Compound	Space group	Case	Method	Remark	Result	measured
Al1 Ga1 O3	R32	zirconium replacing aluminum, site fraction 1/8	DFT (r2SCAN)	-	ΔE$_{sub}$ 2.58 eV	-
B1 N1	P$\bar{6}$m2	isolated sheet, 2 monolayers	DFT (PBE)	-	calculated smallest direct gap 4.422 eV	B1 N1 (hexagonal (h-B1 N1), P63/mmc): smallest direct gap 6.4 eV (film, 300 K, photocurrent spectroscopy)
Zn2Cd2S3Se	Cm	-	DFT (PBEsol)	-	mass per unit volume 4.864 g/cc; nearest-neighbor distance averaged over all atoms 2.403 Å; lattice parameter a 14.72 Å; unit-cell edge length b 3.973 Å; lattice constant c 6.966 Å; angle β between the conventional lattice vectors a and c 117.2 °	-
Al1 N5 Sc2 Y2	R3m	neutral yttrium vacancy defect (site 2 of 2), 30 atoms/cell	DFT (PBEsol)	doubtful: the moment doesn't fit the electron count, so bands are partly filled on this k-mesh	net spin magnetisation per cell 0.505 Bohr magnetons; maximum local spin moment 0.060 Bohr magnetons	-
alpha-quartz SiO$_2$	-	(0001)-oriented surface, 10.9 Å thick film	RPBE	-	calculated smallest direct gap 3.960 eV	bulk SiO2 (P42/mnm): optical gap 8.75 eV (single crystal, 290 K, optical absorption threshold)
As1 Hg2 I1	R3m	-	AM05	-	density of states within about 0.2 eV of the Fermi energy 0.087 states/eV per atom	-
Al1 In2 Sb3	P3m1	(11$\bar{2}$0)-oriented surface, 9.1 Å thick film	DFT (LDA)	-	EA 3.91 eV	-
SrCaZn4P4	C2/m	-	HSE06+D3(BJ)	-	calculated energy gap 1.49 eV	-
SnGeS4	P2/m	sheet, 2 layers	PBE0@PBE	-	EA 5.06 eV	-
Pt1 S3 Se3 Sn2	Cm	isolated sheet, 1-layer	DFT (PBE)	doubtful	electron effective mass 1.07 m_0	-
Te	Pm$\bar{3}$m	-	DFT (r2SCAN)	-	atomic volume 32.5 Å^3/atom	Te (P3121): volume 33.94 Å³/atom (diffraction)
monoclinic HfO$_2$	P2$_1$/c	-	SevenNet-0 (machine-learned potential)	-	atomic volume 11.6 Å^3/atom	volume 11.53 Å³/atom (diffraction)
As2 Ga3 P1	Pmn2$_1$	(100)-oriented surface, 7.9 Å thick film	WC	-	EA 4.10 eV	-
Co3 Ni1 Si8	Cmmm	neutral silicon vacancy defect (next to 3 Co and 1 Ni), supercell size: 24 atoms, reference: pure elements	DFT (r2SCAN)	doubtful: it includes the strain energy of another functional's geometry	E$_{form}$ 2.56 eV	-
Al1 Ga1 In1 O6 Sc1	R3	-	SevenNet-0 (machine-learned potential)	-	ΔE$_f$ -2.48 eV per atom	-
Al1 Ga1 Se4 Zn1	I$\bar{4}$	germanium replacing gallium, site fraction 1/5	DFT (r2SCAN)	-	net spin magnetisation per cell 1 Bohr magnetons; maximum local spin moment 0.157 Bohr magnetons	-
Co1 La1 O3	R$\bar{3}$c	(11$\bar{2}$0)-oriented surface, 8.1 Å thick film	DFT (PBEsol)	-	surface energy per unit area 1.27 J/m^2	-
Cu1 Ti1	Pnma	-	PET-OMAD-S (machine-learned potential)	-	lowest optical-branch frequency at the BZ center (negative for an imaginary mode) 35.40 cm-1	-
NaLiNb2Br12	Pc	sheet, 2 layers	DFT (LDA)	doubtful	EA 5.37 eV	-
hcp Ru	P6$_3$/mmc	(10$\bar{1}$0)-oriented surface, 4.6 Å thick film	DFT (PBEsol)	-	density of states within about 0.2 eV of the Fermi energy 1.413 states/eV per atom	-
epsilon-TaN	P$\bar{6}$2m	-	PET-MAD-S 1.6 (machine-learned potential)	-	atomic volume 11.5 Å^3/atom	volume 11.34 Å³/atom (diffraction)
C1 Hf1 N1 Zr1	P2$_1$/m	(010)-oriented surface, 4.9 Å thick film	DFT (PBEsol)	-	WF 3.44 eV	-
In2 P1 Sb1 Sr1	P6$_3$mc	-	MACE-MPA-0 (machine-learned potential)	-	atomic volume 31.0 Å^3/atom	-
AlTaO4	C2/m	(110) surface, 10.9 Å film	DFT (PBE)	-	valence band maximum below the vacuum level 6.97 eV	-